PBE+D3(BJ) run on hexagonal WS2 (P63/mmc, #194), freestanding sheet, 4L finished: ionization energy = 5.08 eV; vs measured: WS2 (R3m): ionisation energy = 5.74 eV (film, 1 layer)
r²SCAN+rVV10 run on rhombohedral ordered Sn0.4Si0.6C (R3m, #160), point defect B_Si (site 2 of 3), site fraction 1/9 finished: computed largest energy gap near the Fermi level = 1.181 eV, computed energy separation between the highest filled and lowest empty states = 0.000 eV
PBE run on wurtzite AlP, (10-10) surface, film thickness 16.7 Å finished: surface energy σ = 0.79 J/m²
PW91 run on Si2GeO6 (C2), Ga substituting for Si, 1 in 8 (remark: doubtful: it includes the strain energy of another functional's geometry) finished: substitutional energy = 5.60 eV
PBE run on orthorhombic Nb2GeSe (Imm2, #44) finished: lattice constant a = 3.430 angstrom, b = 3.554 angstrom, c lattice constant = 11.68 angstrom, ρ = 7.871 g/cc, average nearest-neighbor distance ⟨dNN⟩ = 2.632 angstrom, average distance from Nb to its 6 nearest neighbors = 2.642 angstrom
LDA run on rhombohedral Si2CGe (R3m, #160) finished: DOS within ~0.4 eV of EF = 0.207 states/eV per atom
r²SCAN+rVV10 run on tetragonal CsAuO (I4/mmm, #139) finished: average volume per atom = 26.0 Å3/atom; vs measured: volume = 26.54 Å³/atom (diffraction)
PBEsol run on tetragonal NbP (I41md, #109), (110) surface, film thickness 5.9 Å finished: average nearest-neighbor distance ⟨dNN⟩ = 2.452 angstrom, film thickness measured between the outermost atomic centers = 4.766 angstrom, minimum interatomic distance = 2.363 angstrom
LDA run on rhombohedral Ba2N (R-3m, #166) finished: average volume per atom = 31.0 Å3/atom; vs measured: volume = 35.03 Å³/atom (293 K, diffraction)
PBE run on orthorhombic GeZrO4 (Cmmm, #65), (010) surface, film thickness 13.4 Å finished: electron affinity (EA) = 6.00 eV
r2SCAN run on hexagonal MoSiC2 (P63mc, #186) finished: C33 = 453.4 GPa, C44 = 86.40 GPa
SevenNet-0 (machine-learned potential) run on orthorhombic Au3In (Pmmn, #59), (100) surface, film thickness 4.7 Å finished: surface energy σ = 0.43 J/m²
optB88-vdW run on CoNi2, (0001) film, about 12 Å thick ({111} on the underlying cubic axes), with Cu for the outermost Ni finished: DOS within ~0.2 eV of EF = 1.044 states/eV per atom, spin polarisation near the Fermi level = -66.29 %, largest on-site spin moment = 1.554 Bohr magnetons
PBE run on orthorhombic Li3Ag3Sn2 (Pmm2, #25) finished: DOS within ~0.4 eV of EF = 0.272 states/eV per atom
LDA run on Mn3Sn (P63/mmc), (0001) surface, 8.6 Å film finished: net magnetization = 1.57 μB per atom
rSCAN run on β-SbO2 (C2/c, #15) finished: computed band gap = 2.66 eV; vs measured: SbO2 (phase not stated): optical gap = 2.95 eV (UV spectroscopy)
SCAN run on naumannite (Ag2Se), point defect Bi_Se, site fraction 1/8 (remark: doubtful: it includes the strain energy of another functional's geometry) finished: substitutional energy = 1.18 eV
WC run on Si3H, freestanding sheet finished: electron affinity (EA) = 3.79 eV
LDA run on tetragonal TiVO4 (I-4m2, #119), (100) surface, film thickness 7.5 Å finished: work function Φ = 5.00 eV
PBE run on CoPd (Fd-3m), (001) surface, 7.5 Å film finished: average nearest-neighbor distance ⟨dNN⟩ = 2.476 angstrom, film thickness measured between the outermost atomic centers = 5.818 angstrom, minimum interatomic distance = 2.276 angstrom
MS2 run on TiSSe (P3m1), sheet, 1 layer (remark: doubtful) finished: work function Φ = 5.45 eV
LDA run on tetragonal Si2CO2 (I-4m2, #119), freestanding sheet, 1 monolayer finished: cleaving energy = 0.24 J/m²
PBE run on rhombohedral HfSiC2 (R3m, #160), (11-20) surface, film thickness 11.5 Å finished: computed band gap = 0.53 eV
HSE06 run on Bi2Sb2SeS2Te3, sheet finished: computed band gap = 1.00 eV